Ca₂CuO₂Br₂ [I4/mmm] / r2SCAN+rVV10 / enthalpy of formation -2.20 eV per atom
Co₃Zn [Pm3̄m] / DFT (PBE) / magnetization M 1.19 Bohr magnetons per atom
NaPbF₃ [R3c] / r2SCAN+rVV10 / volume 15.3 A^3/atom
Cs2NiAs2 [Cmcm] / r2SCAN with spin-orbit coupling / VBM spin splitting (r2SCAN) 0.000 meV / Rashba parameter at the VBM (r2SCAN) 0.00 eV Å / CBM spin splitting (r2SCAN) 0.000 meV / αR (CBM, r2SCAN) 0.00 eV Å / valence-band-edge valley splitting calculated with r²SCAN 0.000 meV
Yb₄Bi₃ [I4̄3d], no spin / r2SCAN+rVV10 / enthalpy of formation -1.06 eV per atom
Re₃Be₂Si₄ [Immm] / DFT (r2SCAN) (remark: the magnetic order is undecided) / magnetization M 0.03 Bohr magnetons per atom
Li₄GeO₄ (lithium orthogermanate) [Cmcm] / hybrid DFT (HSE06) / calculated Eg^dir 6.19 eV
Co₅Pd [P4/nmm] / PBEsol+DMFT at 600 K with a fixed double counting / magnetic-ion contribution to the states at the poorer edge of the DMFT gap (0 if there is no gap or a wide band sets it) 0.0 % / average long-lived magnetic moment of the Co atoms from DMFT 1.2 μB
CsSbSe₃ [P1̄] / optB86b-vdW / enthalpy of formation -0.58 eV per atom
KBiO₂ [C2/c] / DFT (PBE) / volume 20.4 A^3/atom; vs observed: volume = 18.92 Å³/atom (diffraction)
CaThN₂ [I4₁/amd] / DFT (r2SCAN) / calculated Eg^dir 1.35 eV
TlLuSe₂ [P6₃/mmc] / r2SCAN+rVV10 / calculated electronic band gap 1.10 eV
Cs₂PtP₆ [P3̄1m] / DFT (r2SCAN) / volume 29.0 A^3/atom
SrIn₄As₄ [P3̄m1] / DFT (PBE) / density 5.28 g/cc / E_compound − E_competing phases 25 meV per atom / atomisation energy per atom 2.96 eV per atom / electronic DOS g(EF) 0.007 per eV per atom
K₃FeAs₂ [Ibam] / DFT (r2SCAN) / density 2.95 g/cc / E_compound − E_competing phases 20 meV per atom / atomisation energy per atom 2.60 eV per atom
CuGeO₃ (copper germanate) [P4/m] / DFT (r2SCAN) / density 3.93 g/cc / E_compound − E_competing phases 51 meV per atom / atomisation energy per atom 4.60 eV per atom; vs observed: CuGeO3 (Pmma): density = 5.11 g/cm³
AlGeMoO₆ [Cmmm] / r2SCAN+U / magnetization M 0.00 Bohr magnetons per atom
hauerite (MnS2) [Pa-3] / DFT (r2SCAN) / spin polarisation of the current along its most favourable direction 0.0 % / maximal altermagnetic spin-splitting energy 0.00 eV / average altermagnetic spin splitting 0.000 eV / altermagnetic (AM) stabilisation energy ΔE = min(E_non-AM) − min(EAM) -3.2 meV per magnetic atom
Ba₄FeO₅ [Immm] / r2SCAN+U / enthalpy of formation -2.60 eV per atom
KMnO₄ (potassium manganate(VII)) [Pnma], no spin / DFT (r2SCAN) / enthalpy of formation -1.56 eV per atom; vs observed: KMnO4 (Pnma): formation enthalpy = -813.4 kJ/mol (298 K)
palmierite-type strontium orthovanadate / r2SCAN+U / magnetization M 0.00 Bohr magnetons per atom
Cr₂O₃(AsO₄) [P1] / r2SCAN+U / volume 14.2 A^3/atom
LiMgH₃ [R3c] / DFT (r2SCAN) / magnetization M 0.00 Bohr magnetons per atom
Cs₁₂Ag₆F₁₉ [P1] / hybrid DFT (HSE06) / magnetization M 0.03 Bohr magnetons per atom